{"formula": "c-BN", "case": "under biaxial strain of +1% in the (110) plane", "xc": "PBEsol", "average volume per atom [A^3/atom]": 6.0, "observed": "unstrained BN (F-43m): volume 5.91 Å³/atom (diffraction)"}
{"formula": "zinc-blende ZnS", "case": "biaxially strained by +2.4% in the (001) plane, cell otherwise fixed", "xc": "PBE", "hole eff. mass (directional harmonic avg.) [m₀]": 0.364, "observed": "unstrained ZnS (zincblende, F-43m): hole mass 0.59 m_e (300 K)"}